DFT results

* CaCr₂O₄ (Cmcm): r2SCAN paramagnetic Curie temperature θp -212 K [measured: CaCr2O4 (Pmmn): Curie-Weiss temperature -564 K (from a Curie–Weiss fit, on a single crystal)]
* LaSc₂Mg₃ (P4/mmm): r2SCAN paramagnetic Curie temperature θp -7.4 K
* VRhP (P6̄2m): r2SCAN paramagnetic Curie temperature θp -594 K
* B2 EuCd: r²SCAN+U paramagnetic Curie temperature θp -54 K [measured: Curie-Weiss temperature -3 K (CsCl type, sample with excess rare earth)]
* ScFeNiGe₂ (I4̄m2): r2SCAN paramagnetic Curie temperature θp 26 K
* Fr2NaEuI6 (Fm-3m): r²SCAN+U paramagnetic Curie temperature θp -1.5 K
* CaMnAl₉ (P6₃/mmc): r2SCAN (remark: With all its spins parallel, the crystal lies 42 meV per spin above this order in r2SCAN, which is far more than in the model. So its spins don't follow the model, and none of these values can be relied on) paramagnetic Curie temperature θp 77 K
* Ti₅ZnIn₂ (I4/mmm): r2SCAN paramagnetic Curie temperature θp -60 K
* NbV₂Au₂ (I4/mmm): r2SCAN (remark: The state that began with all its spins parallel has lost its moments, and lies 141 meV per spin above this order in r2SCAN, which is far less than parallel spins do in the model. So its spins don't follow the model, and none of these values can be relied on) paramagnetic Curie temperature θp -1260 K
* VRhPt (C2/m): r2SCAN paramagnetic Curie temperature θp -26 K
* La₃Co₂Zn₄ (C2/m): r2SCAN paramagnetic Curie temperature θp 2.1 K, magnon bandwidth 183 meV, maximum spin wave speed c_max 61 km/s, minimum magnon velocity v_min 41 km/s
* HfCrAs (P6̄2m): r2SCAN paramagnetic Curie temperature θp 298 K
* Cr2RhIr5 (Amm2): r2SCAN paramagnetic Curie temperature θp 126 K
* Sr2Mn2O5 (Pbam): r2SCAN paramagnetic Curie temperature θp -138 K, magnon bandwidth 88 meV, maximum spin wave speed c_max 17 km/s
* BaEuPBr (R3m): r²SCAN+U paramagnetic Curie temperature θp -1.5 K
* VCrC₂ (R3̄m): r2SCAN (remark: With all its spins parallel, the crystal lies 13 meV per spin above this order in r2SCAN, which is far more than in the model. So its spins don't follow the model, and none of these values can be relied on) paramagnetic Curie temperature θp 309 K
* Ti₂TaPt₃ (Imma): r2SCAN paramagnetic Curie temperature θp 223 K
* V₂SnC (R3̄m): r2SCAN paramagnetic Curie temperature θp 135 K, maximum spin wave speed c_max 73 km/s
* ScFeNiSi₂ (I4̄m2): r2SCAN paramagnetic Curie temperature θp -100 K
* Y₅Fe₂B₆ (R3̄m): r2SCAN paramagnetic Curie temperature θp 194 K
* Sc₂ZrCo₂ (P4/mbm): r2SCAN paramagnetic Curie temperature θp 175 K, magnon bandwidth 403 meV, maximum spin wave speed c_max 110 km/s
* Nb₂MoO₆ (C2/m): r2SCAN paramagnetic Curie temperature θp -166 K
* monoclinic V₂O₃: r2SCAN paramagnetic Curie temperature θp -92 K, minimum magnon velocity v_min 17 km/s [measured: V2O3 (R-3c): Curie-Weiss temperature -600 K (fit above the metal-insulator transition)]
* GeIrO₄ (Cmmm): r2SCAN paramagnetic Curie temperature θp -1.1 K